Ca4Ni4Al (space group C2/m), +1.5% biaxial strain in the (010) plane, other dimensions held
functional: r²SCAN
mean nearest-neighbour distance: 2.603 Å
shortest Ni–neighbor distance in the first coordination shell: 2.326 Å
longest Ni–neighbour distance in the first coordination sphere: 2.644 Å

MnCu$_{5}$ (space group Amm2)
functional: GGA-PBEsol
remark: not the ground state
formation enthalpy: 0.11 eV atom⁻¹

Fe$_{5}$AlSi$_{4}$ (space group P4/mmm)
functional: PBEsol+DMFT
largest screened d-shell local moment in the paramagnetic phase: 0.120 Bohr magnetons
maximum short-time (τ = 0) d-shell moment: 1.558 Bohr magnetons
m*/m$_{band}$: 1.259

tantala (Ta$_{2}$O$_{5}$) (space group C2/m)
functional: SevenNet-l3i5 (machine-learned potential)
volume per atom: 18.6 Å³/atom
observed: Ta2O5 (Pmmm): volume = 12.73 Å³/atom (diffraction)

RbRhS2 (space group R-3m)
functional: r²SCAN
remark: without LO-TO splitting
top zone-centre optical mode: 325 1/cm

Fr$_{4}$K$_{2}$ICl$_{5}$ (space group P$\bar{3}$m1), pressurized to 6 GPa
functional: HSEsol
theoretical VBM–CBM gap: 4.11 eV

Nb$_{2}$ZrSe$_{6}$ (space group C2/m)
functional: rev-vdW-DF2
theoretical VBM–CBM gap: 0.00 eV

Ir$_{5}$Au (space group Cmmm), (100) in-plane biaxial strain of -1%
functional: GGA-PBEsol
volume per atom: 14.4 Å³/atom

C$_{18}$Br$_{2}$F$_{10}$N$_{2}$S$_{2}$ (space group P2$_{1}$/c)
functional: HSE06+D3
length of lattice vector a: 9.951 Å
unit-cell edge length b: 16.38 Å
c-axis lattice parameter: 6.252 Å
calculated density: 2.193 g/cm^3
mean nearest-neighbour distance: 1.389 Å
angle between the a and c axes of the conventional cell: 101.9 degrees

PtCuPTe$_{2}$ (space group Cmc2$_{1}$), (100) in-plane biaxial strain of +2%
functional: PET-OMat-S (machine-learned potential)
volume per atom: 22.5 Å³/atom

Pb$_{3}$CdSe$_{2}$Te$_{2}$ (space group R$\bar{3}$m), in the Pb$_{3}$ZnSe$_{2}$Te$_{2}$ lattice
functional: HSE
theoretical VBM–CBM gap: 0.88 eV

mercury selenide (HgSe) (space group P3$_{2}$21), [1$\bar{1}$00] axis strained uniaxially by +2.4%
functional: GGA-PBEsol
remark: doubtful: two programs disagree under PBEsol
average electron effective mass: 1.01 m_0
observed: unstrained HgSe (zinc blende, F-43m): electron mass = 0.03 m_e

Pb$_{5}$GeO$_{8}$ (space group P$\bar{1}$), (001) in-plane biaxial strain of +1%
functional: r2SCAN+rVV10
remark: doubtful
average electron effective mass: 1.39 m_0

Co$_{2}$PdNi$_{2}$ (space group C2/m)
functional: PET-OMat-S (machine-learned potential)
volume per atom: 11.8 Å³/atom

Ga$_{3}$AlTeSe$_{3}$ (space group P3m1), (0001) in-plane biaxial strain of +0.5%
functional: HSE06+D3
strain perpendicular to the (0001) plane: -0.363 %

Ti$_{2}$N$_{2}$Te (space group P$\bar{3}$m1)
functional: MACE-MPA-0 (machine-learned potential)
lowest q = 0 optical phonon frequency ν$_{opt}$ (minus sign if imaginary): 25.88 1/cm

Ta$_{2}$Cr (space group I4/mmm), [110] axis strained uniaxially by +1%
functional: MACE-MPA-0 (machine-learned potential)
strain energy: 0.988 meV/atom
longitudinal stress in uniaxial tension (+) or compression (−): 1.995 GPa

Al$_{2}$BN$_{2}$Sb (space group P3m1)
functional: r2SCAN+rVV10
theoretical VBM–CBM gap: 0.00 eV

YFeSn (space group P4/nmm), in the YFeGe lattice
functional: MS0
remark: doubtful: the cells may be in different spin or electronic states, so their differences needn't come from the stated change
density of states within about 0.2 eV of the Fermi energy: 0.611 states/eV per atom

Ba$_{2}$MnGa$_{2}$O$_{6}$ (space group R$\bar{3}$m)
functional: r2SCAN+rVV10
volume per atom: 14.4 Å³/atom

Nb2CoTa5 (space group Imm2)
functional: HSE
theoretical VBM–CBM gap: 0.00 eV

C14H24N2NiO15P4 (space group C2/c), at 0.5 GPa
functional: r2SCAN+rVV10
volume per atom: 9.0 Å³/atom
observed: C14H24N2NiO15P4 (C2/c) at ambient pressure: volume = 9.56 Å³/atom (293 K, diffraction)

H4MnO2Cl2 (space group C2/m), -3% uniaxial strain along [001]
functional: r²SCAN
remark: not the ground state
magnetic moment per atom: 0.56 Bohr magnetons per atom

SrCaO$_{2}$ (space group R$\bar{3}$m)
functional: r2SCANh
theoretical min. direct gap: 4.960 eV

InTe (space group Fm-3m), -1.2% uniaxial strain along [111]
functional: r²SCAN
theoretical VBM–CBM gap: 0.00 eV
observed: unstrained InTe (tetragonal TlSe-type, I4/mcm): band gap = 0.4 eV (77 K, scanning tunnelling spectroscopy)

tetracobalt nitride (Co$_{4}$N) (space group Pm$\bar{3}$m), pressurized to 16 GPa
functional: vdW-DF2
reflectance at 589 nm: 56.43 %
589 nm refractive index: 2.542
extinction coefficient k at 589 nm: 3.285
193 nm refractive index: 1.120
extinction coefficient k at 193 nm: 2.264

TiCr$_{5}$Ga$_{2}$ (space group P$\bar{4}$m2), [100] axis strained uniaxially by +3%
functional: GGA-PBEsol
volume per atom: 12.4 Å³/atom

Hf$_{3}$Si$_{4}$C$_{2}$Ge$_{5}$ (space group R3m)
functional: r²SCAN
calculated density: 6.503 g/cm^3
mean nearest-neighbour distance: 2.232 Å
length of lattice vector a: 3.462 Å
c-axis lattice parameter: 76.36 Å

Si$_{3}$C$_{4}$ (space group C2/m), in the Ge$_{3}$C$_{4}$ lattice
functional: r²SCAN
mean nearest-neighbour distance: 1.768 Å
average Si-site bond length (first coordination sphere): 1.959 Å

lead (Pb) (space group Pm$\bar{3}$n)
functional: r²SCAN
calculated density: 10.78 g/cm^3
mean nearest-neighbour distance: 3.266 Å
length of lattice vector a: 6.344 Å
average Pb-site bond length (first coordination sphere): 3.655 Å
observed: Pb (Fm-3m): density = 11.34 g/cm³ (sheet)

La$_{2}$PdNiBi$_{2}$ (space group P$\bar{6}$m2)
functional: HSE
density of states within about 0.2 eV of the Fermi energy: 0.383 states/eV per atom
Voigt–Reuss–Hill shear modulus: 29.59 GPa
VRH-averaged elastic modulus E: 78.71 GPa
elastic tensor component C$_{11}$: 135.3 GPa
elastic tensor component C$_{12}$: 93.61 GPa
elastic tensor component C$_{13}$: 42.99 GPa

Be8CoIrAl2 (space group P-4m2), at 6 GPa
functional: TASK
theoretical min. direct gap: 0.790 eV